Calculated properties

1. Mg2Mn2S3Se (space group Cm), +2% uniaxial strain along [001]: r²SCAN electron effective mass 1.36 electron masses
2. BeHg2Te3 (space group Cmc21): PBEsol (remark: without LO-TO splitting) highest zone-center phonon 449 cm⁻¹
3. CrW3C2N2 (space group P3m1): HISS+SOC volume 9.5 Å³ per atom
4. β-cristobalite SiO2 (space group I-42d): BKS (force field) (remark: doubtful) volume 16.9 Å³ per atom; vs expt.: SiO2 (P3121): volume = 12.58 Å³/atom (diffraction)
5. In2Al5P5Sb2 (space group R3m): MS1 theoretical smallest direct gap 0.988 eV
6. V2MoSi2 (space group P4/mbm), on the lattice of Ta2MoSi2: r²SCAN mean distance to the nearest neighbour 2.522 Å, mean distance from the V site to its 6 nearest neighbours 2.621 Å
7. Nb3PdO8 (space group Cm): r²SCAN formation energy -2.37 eV per atom
8. Nb2V3Mo (space group R-3m), -3% biaxial strain in the (0001) plane: HSE06 theoretical band gap 0.00 eV
9. Nb2V2PdIn (space group Cmm2), -2.4% uniaxial strain along [010]: SevenNet-l3i5 (machine-learned potential) (remark: doubtful: it relaxed to a cell whose proportions differ from the given one's by over 8%) energy relative to the unstrained cell 2.861 meV/atom, uniaxial stress, positive in tension -2.252 GPa
10. Ta4SnC2Se (space group P-6m2), +3% uniaxial strain along [1-100], other dimensions held: r²SCAN mean distance to the nearest neighbour 2.375 Å, shortest distance from C to its first shell of neighbours 2.199 Å, longest distance from C to its first shell of neighbours 2.246 Å
11. Hf2RhCu3Al2 (space group P3m1): r²SCAN density 9.503 g/cm³, mean distance to the nearest neighbour 2.564 Å, lattice constant a 4.185 Å, lattice constant c 8.114 Å, mean distance from the Rh site to its 11 nearest neighbours 2.695 Å
12. Ti5TaSb2 (space group P-4m2), +1% uniaxial strain along [001]: v2-sregTM (remark: doubtful: the average over energy may be far from the value at the Fermi level itself, and can even change the other way) density of states within about 0.2 eV of the Fermi level 1.555 states/eV per atom